Task: estimate the r2SCAN+SOC result for HfMoSi$_{2}$C$_{4}$ (P3m1, no. 156).
Answer: near-Fermi-level density of states (DOS, window half-width ≈ 0.2 eV) 0.253 states/eV per atom

Q: What does DFT-PBEsol give for MnFe$_{5}$CoGe (P2/m, no. 10)?
A: The net magnetic moment μ is 1.70 μ_B/atom.

Q: What does DFT-PBEsol give for Sc$_{2}$VAsO$_{8}$ (Amm2, no. 38) (with the lattice vectors of Sc$_{2}$NbVO$_{8}$)?
A: The calculated minimum direct band gap is 3.070 eV.

Q: What does MS0 give for Nb4ZrB6 (Cmmm) (remark: doubtful: it includes the strain energy of another functional's geometry)?
A: The formation energy per atom is -0.79 eV per atom.

Experiment gives unstrained TiCu2Al (Fm-3m) a volume of 13.66 Å³/atom (diffraction).
Q: What does EAM (force field) give for L21 TiCu$_{2}$Al (-2.4% isotropic strain within the (111) plane)?
A: The average volume per atom is 14.0 Å³/atom.

Q: What does r2SCAN+rVV10 give for GeClF$_{3}$ (Cmc2$_{1}$, no. 36) (under 4 GPa)?
A: The calculated bandgap is 5.05 eV.

Q: What does r2SCAN+D3(BJ)-ATM give for ilmenite CdSnO3 (R-3) (+1.2% uniaxial strain along [1-100])?
A: The conduction-band effective mass is 0.20 m₀.

Q: What does AM05 give for RbNaLiNiO$_{2}$ (I$\bar{4}$m2, no. 119) (with the lattice vectors of KNaLiNiO$_{2}$)?
A: The near-Fermi-level density of states (DOS, window half-width ≈ 0.2 eV) is 0.750 states/eV per atom, the spin polarization P close to the Fermi level is -100 % and the highest spin magnetic moment among all atomic sites is 0.739 μB.